At the r²SCAN level, orthorhombic HgPb₃S₃Se (Pmmm) shows an average DOS within approximately ±0.2 eV of the Fermi level of 0.048 states/eV per atom.
At the r2SCAN+rVV10 level, orthorhombic WReTe₄ (Pmmn) shows an enthalpy of formation of 0.0 eV atom⁻¹.
At the GGA-PBEsol level, cubic Hf₆TlGaN (F4̄3m) shows an enthalpy of formation of -0.5 eV atom⁻¹.
According to LDA, CrF6 (R-3) (+0.75% biaxial strain in the (11-20) plane) has an average volume per atom of 11 Å³/atom.
According to HSE, rhombohedral YRhH₆ (R3̄m) (-1% uniaxial strain along [0001]) has a unit-cell edge length a of 4.420 Å, a c of 11.46 Å, a volumetric mass density of 5.083 g/cc, a nearest-neighbor distance averaged over all atoms of 1.727 Å, a minimum first-shell distance around H of 1.627 Å and a distance from hydrogen to the furthest atom in its first coordination sphere of 1.627 Å.
At the r2SCAN+D3(BJ) level, orthorhombic Zr₄N₄BrClI₂ (Aem2) shows an average volume per atom of 23 Å³/atom.
At the GGA-PBEsol level, RuPt2AgCu4 (R-3m) shows an average DOS within approximately ±0.2 eV of the Fermi level of 0.762 states/eV per atom, a spin polarisation of the electronic states near the Fermi level of -18.74 % and a maximum spin magnetic moment on a single atom of 1.258 μB.
At the HSE level, monoclinic In₃GaAl₆As₆Sb₄ (C2) (-1% uniaxial strain along [100]) shows a computed bandgap energy of 1.4 eV.
At the MACE-MPA-0+D3(BJ) (machine-learned potential) level, trigonal ordered GaSe₀.₆₂₅S₀.₃₇₅ (P3m1) shows a lowest zone-center optical phonon frequency (negative if imaginary) of 14.53 cm⁻¹.
According to PET-OMAD-S (machine-learned potential), Sr3Al2Ge2 (Immm) (-2.25% biaxial strain in the (100) plane) has an average volume per atom of 27 Å³/atom.
At the HSE level, trigonal SrY₂S₃ (P3̄m1) (P-3m1 order with 17% unlike pairs) shows a computed bandgap energy of 0.0 eV.
According to rev-vdW-DF2, rhombohedral graphite (C) (R3̄m) (+1.5% uniaxial strain along [11-20]) has an average volume per atom of 9 Å³/atom. Experimentally, unstrained C (R-3m) has a volume of 8.74 Å³/atom (diffraction).
At the GW (G0W0@r2SCAN) level, trigonal InSiO₃ (P3̄1m) (-2% uniaxial strain along [1-100]) shows a computed bandgap energy of 4.2 eV.
At the WC level, monoclinic Sr₂RuCuZn₆ (C2/m) (+3% biaxial strain in the (001) plane) shows an average DOS within approximately ±0.2 eV of the Fermi level of 0.439 states/eV per atom.
At the HSE level, orthorhombic Cs₂PdF₃I (Amm2) shows a volumetric mass density of 4.753 g/cc, a nearest-neighbor distance averaged over all atoms of 2.376 Å, a unit-cell edge length a of 4.226 Å, a unit cell dimension b of 11.12 Å, a c of 8.273 Å and a mean radius of the first coordination shell around the iodine site of 2.569 Å.
At the GGA-PBEsol level, monoclinic Ag₂AlBiO₄ (P2/m) shows a bulk modulus B_0 of 123 GPa.
At the GGA-PBEsol level, NbRuNiSi3 (R3m) shows an average volume per atom of 15 Å³/atom.
At the GGA-PBEsol level, orthorhombic Fe₃PtPd₂Ni₂ (Amm2) (+0.5% biaxial strain in the (010) plane) shows an average DOS within approximately ±0.2 eV of the Fermi level of 0.825 states/eV per atom, a spin polarisation of the electronic states near the Fermi level of -61.85 % and a maximum spin magnetic moment on a single atom of 2.983 μB.
According to HSE, MnCl2 (Cmc21) has a total magnetic moment per atom of 0.0 μB/atom.
At the MACE-MPA-0 (machine-learned potential) level, monoclinic K₂YAsO₄ (P2/m) shows an average volume per atom of 16 Å³/atom.
At the r²SCAN level, NbNiGe (Pnma) (-2% biaxial strain in the (001) plane) shows a computed bandgap energy of 0.0 eV.
According to LDA, CaCoS2O8 (C2/m) (spins 120° spiral) has a total magnetic moment per atom of 0.0 μB/atom.
At the GLLB-SC level, tetragonal SrCu₂O₂ (I4₁/amd) shows a harmonic mean of the directional hole effective masses of 1.090 mₑ.
According to GLLB-SC, ZnTe (+3.38% shear strain between [110] and [001]) has a computed lowest direct band-gap energy E_dir of 1.712 eV. As measured, unstrained ZnTe (F-43m) has a band gap of 2.26 eV.